Calculated properties

| formula | symmetry | case | theory | remark | result | expt. |
|---|---|---|---|---|---|---|
| YLu2ScO6 | R3 | +1% equibiaxial strain in (11-20), other strain components zero | r²SCAN | - | conduction-band effective mass 0.53 m_e | - |
| tetragonal BiOI | P4/nmm | - | PBE+D3(BJ) | - | cell volume per atom 24.3 Å^3/atom | volume 24.34 Å³/atom (295 K, diffraction) |
| LiAlO2 | P41212 | -0.8% biaxial strain in the (001) plane | PBEsol | - | lattice parameter a 5.132 Å; cell length c 6.308 Å; crystallographic density D_x 2.636 g cm⁻³; average nearest-neighbour interatomic distance 1.805 Å; minimum distance from Li to its nearest neighbors 1.939 Å; longest Li–X distance (X = first-shell neighbor) 2.035 Å | unstrained LiAlO2 (P41212): a = 5.159, c = 6.27 Å (345 K, diffraction); unstrained LiAlO2 (γ, P41212): density 2.55 g/cm³ |
| Hf3ZrO8 | Amm2 | - | GW (G₀W₀@PBE) | - | calculated band gap E_g 6.05 eV | - |
| bismoclite (BiOCl) | P4/nmm | - | vdW-DF-cx | doubtful: it relaxed to a cell whose proportions differ from the given one's by over 8% | cell volume per atom 18.7 Å^3/atom | volume 18.52 Å³/atom (diffraction) |
| GaFe3O6 | R3 | - | PBEsol | - | maximum site-projected spin moment 3.498 Bohr magnetons | - |
| ErPrCo2Si4 | Immm | - | PBE | - | lattice parameter a 4.087 Å; unit-cell edge length b 8.477 Å; cell length c 15.62 Å | - |
| arsenious sulfide (As2S3) | - | 2D sheet, +2% in-plane uniaxial strain perpendicular to the shortest lattice vector | HSE06@PBE | - | calculated minimum vertical band gap 3.259 eV | - |